AgBO$_2$ (silver metaborate) (I-42d)
functional: WC
theoretical smallest direct gap: 1.539 eV

Ca$_3$PBrI$_2$ (Pm), with the lattice vectors of Cd$_3$PBrI$_2$
functional: hybrid DFT (HSE06)
theoretical smallest direct gap: 2.838 eV

Cs3RbTe2 (P-4m2), on the lattice of Cs3RbSe2
functional: hybrid DFT (HSE06)
theoretical smallest direct gap: 2.872 eV

Ba$_2$GaVO$_6$ (Fm-3m), with the lattice vectors of Ba$_2$GaTaO$_6$
functional: r²SCAN0+SOC
theoretical smallest direct gap: 3.714 eV

GaAl$_3$N$_4$ (P-4m2), biaxially strained by +2% in the (100) plane, cell otherwise fixed
functional: EV93
theoretical smallest direct gap: 3.250 eV
experiment: Al0.75Ga0.25N (alloy, wurtzite, P63mc): band gap = 5.25 eV (film, 300 K, deep-UV photoluminescence)

MgCdSe$_2$ (P-4m2), -2.4% equibiaxial strain in (001)
functional: hybrid DFT (HSE06)
theoretical smallest direct gap: 2.464 eV

SrHfO$_3$ (strontium hafnate) (R-3), -1% equibiaxial strain in (0001)
functional: DFT (PBEsol)
theoretical smallest direct gap: 4.736 eV
experiment: SrHfO3 (Pnma): band gap = 6.1 eV (film, spectroscopic ellipsometry)

Hf$_3$Zr$_2$S$_6$Se$_4$ (P3m1), at a pressure of 2 GPa
functional: rVV10
remark: doubtful: the gap is so narrow that the bands may be crossed or inverted
theoretical smallest direct gap: 0.621 eV

Ti$_3$S$_4$Se$_2$ (P3m1), with the lattice vectors of Hf$_3$S$_4$Se$_2$
functional: evGW0@r²SCAN
theoretical smallest direct gap: 1.228 eV

MgSc2HfO6 (R-3)
functional: DFT (r2SCAN)
theoretical smallest direct gap: 5.271 eV

CsKRb$_2$Ag$_4$Te$_4$ (I4mm)
functional: evGW@r²SCAN
theoretical smallest direct gap: 1.987 eV

Mg$_3$ZnO$_4$ (Pmm2), biaxially strained by +3% in the (001) plane, cell otherwise fixed
functional: hybrid DFT (HSE06)
theoretical smallest direct gap: 4.171 eV

33R-SiC (R3m), -1.5% biaxial strain in the (0001) plane
functional: PBEsol+D3(BJ)
theoretical smallest direct gap: 2.984 eV
experiment: unstrained SiC (cubic, F-43m): smallest direct gap = 6.0 eV (300 K)

Al$_2$Ga$_2$S$_5$Se (C2)
functional: M06
theoretical smallest direct gap: 2.918 eV

MgLa$_2$TiO$_6$ (C2/m), -1.2% [001] uniaxial strain
functional: hybrid DFT (HSE06)
theoretical smallest direct gap: 5.037 eV

SiGe (R-3m), +3% biaxial strain in the (11-20) plane
functional: hybrid DFT (HSE06)
theoretical smallest direct gap: 1.146 eV